First-principles data

| formula | symmetry | case | method | remark | result | expt. |
|---|---|---|---|---|---|---|
| CTe2 | Pa-3 | - | vdW-DF2 | - | volume per atom 41 Å^3/atom | - |
| Ca2PF | Pmmn | +2% biaxial strain parallel to (001) | MACE-MPA-0 (machine-learned potential) | without LO-TO splitting | ω_max(Γ) 312 cm^-1 | - |
| HfSnSi2O8 | P2/m | - | DFT-PBEsol | without LO-TO splitting | ω_max(Γ) 895 cm^-1 | - |
| ZnO | F-43m | uniaxial strain ∥ [001]: +1.2% | PET-OMAD-S (machine-learned potential) | - | volume per atom 12 Å^3/atom | unstrained ZnO (P63mc): volume 11.90 Å³/atom (293 K, diffraction) |
| ZnAg2SiTe4 | I-4 | - | DFT-PBEsol | - | bulk modulus B_0 51 GPa | - |
| alpha-MoB | - | +0.8% biaxial strain parallel to (100) | MACE-MPA-0 (machine-learned potential) | without LO-TO splitting | ω_max(Γ) 644 cm^-1 | - |
| CsCuS | Cmcm | - | DFT-PBEsol | - | ε_s 8 | - |
| MgHg3S4 | P3m1 | - | hybrid DFT (HSE06) | - | calculated E_g 1.0 eV | - |